{"compound": "ScHfNi", "space_group": "Pnma", "system": "(001) surface, 15.3 Å film", "method": "r²SCAN+rVV10", "surface energy γ [J/m2]": 2.04}
{"compound": "scheelite-type LuO4V", "system": "point defect C_O, 1/16 substitution", "method": "B1WC", "theoretical widest gap in the density of states around EF [eV]": 1.887, "theoretical E_LUMO − E_HOMO [eV]": 1.887, "net spin magnetisation per cell [μ_B]": 2, "observed": "undoped LuO4V (I41/amd): band gap 3.76 eV (optical absorption)"}
{"compound": "I3La", "space_group": "Cmcm", "system": "isolated sheet, 1-layer", "method": "rVV10", "cleaving energy [J/m2]": 0.30}
{"compound": "GeO8SiZn4", "space_group": "I-4", "method": "SevenNet-0 (machine-learned potential)", "isotropic shear modulus μ (Hill approximation) [GPa]": 39.19, "VRH-averaged elastic modulus E [GPa]": 106.2, "frequency of the highest optical mode at Γ in the computed cell [cm^-1]": 854.9, "mixing energy relative to Zn2SiO4 and Zn2GeO4 in the I-42d structure [meV/atom]": 3.756, "νH": 0.354, "longitudinal acoustic velocity (polycrystalline average) [km s⁻¹]": 6.045}
{"compound": "Pt6SnPb", "space_group": "P4/mmm", "method": "r²SCAN", "volume per atom [Å³ per atom]": 16.8}
{"compound": "CuO6RuSr2(100) surface", "space_group": "I4/m", "system": "film thickness 7.9 Å", "method": "r²SCAN", "DOS within ~0.2 eV of EF [states/eV per atom]": 0.115, "near-EF spin polarization [%]": -39.28, "maximum spin magnetic moment on a single atom [μ_B]": 1.667}
{"compound": "Ge2Si4Sn", "space_group": "Imm2", "system": "neutral point defect Si_Ge (next to 2 Ge and 2 Sn), relative to the pure elements, supercell of 28 atoms", "method": "MACE-MPA-0 (machine-learned potential)", "E_f [eV]": 0.09}
{"compound": "ordered PbS0.75Se0.25", "space_group": "P2/m", "method": "r²SCAN+rVV10", "theoretical widest gap in the density of states around EF [eV]": 0.524, "theoretical E_LUMO − E_HOMO [eV]": 0.524}